1. CaPS3 (R-3), neutral phosphorus-on-sulfur antisite defect (P_{S}), 40-atom cell: DFT-LDA computed widest gap in the density of states around EF 1.799 eV, computed HOMO-LUMO energy gap ΔEHL 0.096 eV
2. HfSnGe2O8 (C2/m): HSE06 hybrid DFT computed widest gap in the density of states around EF 3.756 eV, computed HOMO-LUMO energy gap ΔEHL 3.756 eV
3. Sn5S6Se4 (P-3m1), neutral sulfur-site vacancy (V_{S}) (site 1 of 3), 45-atom cell: DFT-LDA computed widest gap in the density of states around EF 0.495 eV, computed HOMO-LUMO energy gap ΔEHL 0.495 eV [observed: undoped SnS1.2Se0.8 (alloy, P-3m1): optical gap = 1.71 eV (300 K, piezoreflectance)]
4. Cs3CoCl5 (I4/mcm), selenium substitutional on chlorine (Se_{Cl}) (next to 1 Co), 1 in 20: r2SCAN meta-GGA (remark: doubtful) computed widest gap in the density of states around EF 1.006 eV
5. Al2MnWO8 (Cmmm), neutral manganese-on-aluminum antisite defect (Mn_{Al}), 48-atom cell: HSE06 hybrid DFT (remark: doubtful) computed widest gap in the density of states around EF 1.171 eV
6. MgZn4O5 (Immm), aluminum substitutional on zinc (Al_{Zn}) (site 1 of 2), 1 in 20: HSE06 hybrid DFT computed widest gap in the density of states around EF 2.890 eV, computed HOMO-LUMO energy gap ΔEHL 0.000 eV [observed: Zn0.8Mg0.2O (alloy, wurtzite, P63mc): optical gap = 3.75 eV (film, 300 K, nominal composition, Mg fraction 0.1725 by EDX, Tauc plot of absorption)]
7. Sr4P2ClBr (P2/m), neutral Li interstitial, 32-atom cell: HSE06 hybrid DFT computed widest gap in the density of states around EF 2.044 eV, computed HOMO-LUMO energy gap ΔEHL 0.000 eV
8. Cs2Li2HfSe4 (C222), barium substitutional on cesium (Ba_{Cs}), 1 in 8: HSE06 hybrid DFT computed widest gap in the density of states around EF 2.768 eV, computed HOMO-LUMO energy gap ΔEHL 0.428 eV, net spin magnetic moment per cell 1 μB, maximum local spin moment 0.180 μB
9. La2SnI2 (P-3m1), neutral argon interstitial defect (Ar_{i}), 35-atom cell: PBE0 computed widest gap in the density of states around EF 1.242 eV, computed HOMO-LUMO energy gap ΔEHL 1.242 eV
10. In2TeSe (P-3m1), neutral xenon interstitial defect (Xe_{i}), 32-atom cell: HSE06+D3(BJ) computed widest gap in the density of states around EF 0.537 eV, computed HOMO-LUMO energy gap ΔEHL 0.537 eV
11. cubic zirconium vanadate (Pa-3), lanthanum substitutional on zirconium (La_{Zr}), 1 in 4: SCAN0 computed widest gap in the density of states around EF 3.873 eV, computed HOMO-LUMO energy gap ΔEHL 0.956 eV, net spin magnetic moment per cell 1 μB, maximum local spin moment 0.064 μB [observed: undoped ZrV2O7 (Pa-3): optical gap = 2.05 eV (ceramic, 298 K, UV-vis absorption)]
12. Li4CaSb2 (R-3m), manganese substitutional on lithium (Mn_{Li}) (11-fold site), 1 in 28: SCAN0 (remark: doubtful: the k-mesh, or the interpolation on it, may be too coarse) computed widest gap in the density of states around EF 0.890 eV, net spin magnetic moment per cell 4 μB
13. CsNaHgS2 (Cmme), indium substitutional on mercury (In_{Hg}), 1 in 6: HSE06 hybrid DFT computed widest gap in the density of states around EF 1.541 eV, computed HOMO-LUMO energy gap ΔEHL 1.034 eV, net spin magnetic moment per cell 1 μB, maximum local spin moment 0.251 μB
14. BaAg2SiSTe3 (P1): HSE06 hybrid DFT computed widest gap in the density of states around EF 1.164 eV, computed HOMO-LUMO energy gap ΔEHL 1.164 eV
15. Rb3MgH5 (I4/mcm), K substituting for Rb (8-fold site), 1 in 12: DD-RSH-CAM computed widest gap in the density of states around EF 5.811 eV, computed HOMO-LUMO energy gap ΔEHL 5.811 eV
16. Mg4CdZnS6 (P2/m), silver substitutional on cadmium (Ag_{Cd}), 1 in 4: HSE06 hybrid DFT computed widest gap in the density of states around EF 1.347 eV, computed HOMO-LUMO energy gap ΔEHL 0.608 eV, net spin magnetic moment per cell 1 μB, maximum local spin moment 0.267 μB